* Sr$_7$CaMg$_2$Zn$_6$ (space group Fmm2): WC theoretical energy band gap 0.00 eV
* BaSrAu$_4$, slab model of the (100) surface, approximately 7 Å in thickness, {11-20}-oriented with respect to the parent hexagonal axes: DFT-PBEsol theoretical energy band gap 0.00 eV
* La2PdNiCu (space group P21/m): DFT-HSE06 theoretical energy band gap 0.00 eV
* YbNi4As2 (space group P42/mnm), (001) surface, 3.7 Å film: DFT-HSE06 theoretical energy band gap 0.00 eV; vs observed: bulk YbNi4As2 (P42/mnm): band gap = 0 eV (a metal, no gap)
* YIr$_2$O$_6$ (space group P$\bar{3}$1m): r²SCAN+SOC (remark: not the ground state; doubtful: the gap is so narrow that the bands may be crossed or inverted) theoretical energy band gap 0.04 eV
* (010) In$_2$GaP$_2$Sb surface (space group Cm), 4.2 Å thick: SCAN+rVV10 theoretical energy band gap 1.73 eV
* In$_4$TeS$_3$ (space group Pm): DFT-HSE06 theoretical energy band gap 1.02 eV
* (110) Sc$_3$Zr surface (space group P4/mmm), 11.3 Å thick: vdW-DF2 theoretical energy band gap 0.00 eV
* MoNCl$_3$ (space group P$\bar{1}$): DFT-HSE06 theoretical energy band gap 2.69 eV
* InAs (space group P4$_2$/mnm): evGW0@r²SCAN theoretical energy band gap 0.39 eV; vs observed: InAs (zinc blende, F-43m): band gap = 0.42 eV
* (100) SrTiN$_2$ surface (space group P4/nmm), 17.3 Å thick: DFT-HSE06 theoretical energy band gap 2.26 eV; vs observed: bulk SrTiN2 (P4/nmm): band gap = 1.63 eV (polycrystal, optical absorption edge)
* Nb5Ru (space group P4/mmm), (110) surface, 4.5 Å film: HISS theoretical energy band gap 0.00 eV
* FeGeOSe (space group Pca2$_1$), isolated sheet, 1 layer thick: DFT-HSE06 (remark: not the ground state) theoretical energy band gap 1.76 eV
* LaMnSbO6 (space group P312), (11-20) surface, 5.1 Å film: HISS theoretical energy band gap 3.92 eV
* (11$\bar{2}$0) ZnSe surface (space group R3m), 8.0 Å thick: DFT-HSE06 theoretical energy band gap 3.17 eV; vs observed: ZnSe (F-43m): band gap = 2.7 eV (p-type)
* Au2CuSn3 (space group P6322), (11-20) surface, 11.1 Å film: DFT-HSE06 theoretical energy band gap 0.00 eV
* V2PdAu5 (space group I4/mmm): DFT-HSE06 theoretical energy band gap 0.00 eV
* Ir2CoAl (space group P3m1), (11-20) surface, 6.8 Å film: DFT (LDA) theoretical energy band gap 0.00 eV
* (100) Mn$_2$B surface (space group I4/mcm), 10.0 Å thick: optB86b-vdW (remark: doubtful) theoretical energy band gap 0.00 eV; vs observed: bulk Mn2B (phase not stated): band gap = 0 eV (a metal, no gap)
* Cu$_2$SiS$_3$ (space group Fdd2): DFT-HSE06 theoretical energy band gap 2.18 eV; vs observed: Cu2SiS3 (phase not stated): band gap = 2.56 eV
* (10$\bar{1}$0) LaVN$_2$ surface (space group P3$_1$21), 16.0 Å thick: DFT-HSE06 theoretical energy band gap 0.00 eV
* (10$\bar{1}$0) TiNbAl surface (space group P6$_3$/mmc), 7.9 Å thick: DFT-r2SCAN theoretical energy band gap 0.00 eV
* CsPbAs (space group R3m), (010) surface, 10.9 Å film: DFT-r2SCAN theoretical energy band gap 0.75 eV
* (100) Mn$_3$Co$_4$Ga surface (space group I4/mmm), 9.9 Å thick: HSEsol theoretical energy band gap 0.00 eV
* Pd$_3$NiCu$_2$ (space group P4/mmm): DFT-PBEsol theoretical energy band gap 0.00 eV
* Y2Zn6Ge3 (space group P-62m): r²SCAN+rVV10 theoretical energy band gap 0.00 eV
* HfTaSSe$_3$ (space group Pm): HSE06+D3(BJ) theoretical energy band gap 0.00 eV
* InSb$_2$AlAs$_4$ (space group I$\bar{4}$): DFT-r2SCAN theoretical energy band gap 0.00 eV
* Ge3As2P (space group C2/m), sheet, 1 layer: DFT (LDA) theoretical energy band gap 1.50 eV
* RuRh4Pt4, (100) film, about 8 Å thick (on the ordered crystal's own axes): HISS theoretical energy band gap 0.00 eV
* Ag$_2$N$_2$C$_2$SO (space group Pm): r²SCAN+D3(BJ) theoretical energy band gap 2.27 eV
* Y6BS5 (space group C2/m): DFT-HSE06 theoretical energy band gap 0.00 eV